First-principles data

| Crystal | Space group | Case | Method | Remark | Result | expt. |
|---|---|---|---|---|---|---|
| ruthenium niobium nitride (RuNbN2) | P3m1 | at 6 GPa | DFT (PBEsol) | - | mean atomic volume 12.0 Å3/atom | - |
| In2GaP2As | P-3m1 | - | PET-MAD-S 1.6 (machine-learned potential) | without LO-TO splitting | highest phonon wavenumber at q = 0 (without LO–TO splitting) 253 1/cm | - |
| tantalum germanide (TaGe2) | I4/mmm | at 3 GPa | DFT (PBE) | - | mean atomic volume 16.3 Å3/atom | TaGe2 (P6222) at ambient pressure: volume = 15.79 Å³/atom (diffraction) |
| NiClI | - | 2D slab | rSCAN | doubtful | ionization energy 5.22 eV | - |
| gallium sulfide (GaS) | - | 2D slab, +1.2% biaxial strain in its plane | DFT-LDA | without LO-TO splitting | highest phonon wavenumber at q = 0 (without LO–TO splitting) 368 1/cm | - |
| 2H-GaSb | - | at 2 GPa | DFT (PBEsol) | - | mean atomic volume 27.5 Å3/atom | - |
| La3AgSiS7 | P63 | - | SevenNet-l3i5 (machine-learned potential) | - | mean atomic volume 23.2 Å3/atom | volume = 22.67 Å³/atom (293 K, diffraction) |
| ZrTaMn intermetallic | Imma | -3% biaxial strain in the (010) plane | DFT (PBE) | - | unit-cell parameter a 5.083 Å; unit cell dimension b 5.726 Å; cell length c 6.934 Å; density 10.77 g/cm^3; mean nearest-neighbour distance 2.651 Å; shortest Mn nearest-neighbour distance 2.541 Å | - |
| cobalt copper oxide (CoCu4O5) | P3m1 | - | DFT (PBEsol) | - | density 5.936 g/cm^3; mean nearest-neighbour distance 1.891 Å; unit-cell parameter a 3.086 Å; cell length c 26.68 Å; avg. NN distance at the Cu site (4 neighbors) 1.938 Å | - |
| In3Se2S | - | sheet | HSE06@PBE | - | theoretical energy band gap 2.16 eV | - |
| HfWN2 | P-6 | +2.25% biaxial strain in the (0001) plane | r2SCAN meta-GGA | - | electronic DOS in a window of about ±0.4 eV centered on the Fermi energy 0.153 states/eV per atom; total energy per atom referenced to zero strain 22.57 meV atom⁻¹; average in-plane stress (tensile positive) 13.84 GPa | - |
| monoclinic Ag2Te | - | - | revPBE | doubtful | electronic DOS in a window of about ±0.4 eV centered on the Fermi energy 0.070 states/eV per atom | - |
| tin iron germanide (SnFeGe) | Ima2 | spins alternating (001) planes | r2SCAN meta-GGA | doubtful: it includes the strain energy of another functional's geometry | energy relative to the ferromagnetically initialized state -79.38 meV per Fe atom | - |
| LaLuAl2O6 | I-42m | +3.6% uniaxial strain along [001], other dimensions held | HSE06@PBE | - | theoretical energy band gap 5.34 eV | - |
| niobium tungsten molybdenum sulfide (Nb2WMoS8) | Pmm2 | - | revTPSS | doubtful | electronic DOS in a window of about ±0.4 eV centered on the Fermi energy 0.434 states/eV per atom | - |
| Ag10Cu2Sn3Sb | Pm | +1.6% uniaxial strain along [010] | DFT (PBE) | - | mean atomic volume 18.8 Å3/atom | - |